rev-vdW-DF2 predicts that SnCd3Se2Te2 (P4mm, no. 99) (+1% biaxial strain in the (001) plane) has an average volume per atom of 27.0 Å3/atom.
DFT-PBE gives ZrHfO4 (P-4m2) a cell length a of 3.612 Å, a c-axis length of 5.262 Å, a density of 8.074 g cm⁻³, a nearest-neighbor distance averaged over all atoms of 2.076 Å, a d_min(Zr–first shell) of 2.079 Å and a longest Zr–neighbour distance in the first coordination sphere of 2.079 Å.
MS2 predicts that a sheet of W2MoS4Se2 has a theoretical smallest direct gap of 1.789 eV.
DFT (LDA) predicts that ReSSe (R3m, no. 160) (on the lattice of WSSe) has a theoretical energy gap of 0.00 eV. In the lab, unstrained ReSSe (alloy, P-1) shows an optical gap of 1.39 eV (exciton peak in optical absorption).
PET-OMAD-S (machine-learned potential) predicts that an atomically thin sheet of PtSSe has a formation energy of -0.38 eV atom⁻¹.
DFT (LDA) gives Sc3TiN4 (Pm-3m) (+3% uniaxial strain along [111]) (remark: doubtful) a density of states N(E) averaged over approximately E_F ± 0.2 eV of 0.164 states/eV per atom.
PET-MAD-S 1.6+D3(BJ) (machine-learned potential) predicts that ordered BaHf0.5Zr0.5O3 (P4/mmm, no. 123) (+0.75% uniaxial strain along [001]) has a strain energy of 0.754 meV/atom and an applied uniaxial stress (σ > 0 for tension) of 2.193 GPa.
PET-OMAD-S (machine-learned potential) predicts that Si6C5Ge (Cm, no. 8) (-0.5% biaxial strain in the (001) plane) has an average volume per atom of 11.6 Å3/atom.
PET-OMat-S (machine-learned potential) predicts that LiIn (Pm-3m, no. 221) has a B_0 of 29 GPa. In the lab, it shows a bulk modulus of 46 GPa (β-brass type, high-pressure phase, zero-pressure value from fit).
GLLB-SC gives ordered ScIn0.5Ga0.5Se3 (R3, no. 146) (+2% biaxial strain in the (0001) plane) a theoretical smallest direct gap of 1.263 eV.
DFT (r2SCAN) gives PtAsCu6 (Fm-3m, no. 225) (on the lattice of PdPtCu6) a N(E_F) of 0.341 states/eV per atom.
GFN1-xTB (tight binding) gives Chevrel-phase Mo6InSe8 (R-3) (+2% biaxial strain in the (0001) plane) a density of states N(E) averaged over approximately E_F ± 0.4 eV of 0.793 states/eV per atom, a strain energy of 7.495 meV/atom and an average in-plane stress (tensile positive) of 2.470 GPa.
DFT (r2SCAN) predicts that W4MoCAs4 (P3m1) (-2.25% biaxial strain in the (11-20) plane) has an out-of-plane strain normal to (11-20) of 2.121 %.
DFT (r2SCAN) gives ordered PbSn0.5Ge0.5 (P-4m2, no. 115) (-3% uniaxial strain along [110], other dimensions held) a nearest-neighbor distance averaged over all atoms of 2.782 Å, a d_min(Sn–first shell) of 2.875 Å and a longest Sn–neighbour distance in the first coordination sphere of 2.875 Å.
PET-OMAD-S (machine-learned potential) gives Rb2HCl (P4/mbm, no. 127) an average volume per atom of 27.2 Å3/atom.
rev-vdW-DF2 predicts that ordered W0.5Mo0.5S1.75Se0.25 (Pm, no. 6) (-1.5% biaxial strain in the (001) plane) has a theoretical energy gap of 0.84 eV.
DFT (r2SCAN) predicts that RbVF6 (P42/mcm) has a maximum atom-resolved spin moment of 0.000 Bohr magnetons.
PBE+U gives NaAgCoO2 (C2/m, no. 12) a maximum atom-resolved spin moment of 2.600 Bohr magnetons.
DFT-PBEsol gives Ag (Fm-3m, no. 225) a B_0 of 120 GPa. When it is measured, the bulk modulus is 101 GPa.
PET-MAD-S 1.6 (machine-learned potential) predicts that SnPbSi2Ge4 (Fmm2, no. 42) (-1.5% biaxial strain in the (001) plane) has an average volume per atom of 25.4 Å3/atom.
DFT-PBEsol gives ordered Ga0.25Al0.75N (Pm, no. 6) (+1% biaxial strain in the (010) plane) an ε(0) of 9.3.
PET-OMAD-S (machine-learned potential) predicts that LiCuB2C2 (Imm2) (+1.6% uniaxial strain along [001], other dimensions held) has a strain energy of 3.006 meV/atom and an applied uniaxial stress (σ > 0 for tension) of 7.352 GPa.
DFT (r2SCAN) predicts that CaMg2Sb2 (P-3m1, no. 164) has an average volume per atom of 28.5 Å3/atom. In the lab, it shows a volume of 28.51 Å³/atom (diffraction).
DFT-PBE predicts that CuInSnO4 (Pmc21, no. 26) (at 10 GPa) has a density of states N(E) averaged over approximately E_F ± 0.4 eV of 0.178 states/eV per atom.